Calculated properties

Ga4TeSe3 (P3m1)
functional: PBE+D3(BJ)
volume: 25.7 Å3/atom

CoSrNO2 (P4/mmm), +2.4% uniaxial deformation along [110]
functional: PBEsol
mean transverse strain ε_trans: -0.455 %

14H-carborundum, +1.5% isotropic strain within the (10-10) plane
functional: EDIP (force field)
volume: 10.6 Å3/atom
experimental value: unstrained SiC (P3m1): volume = 10.35 Å³/atom (diffraction)

La3Y3TaNbSe14 (P1)
functional: revTPSS
remark: doubtful: it includes the strain energy of another functional's geometry
heat of formation: -1.54 eV/atom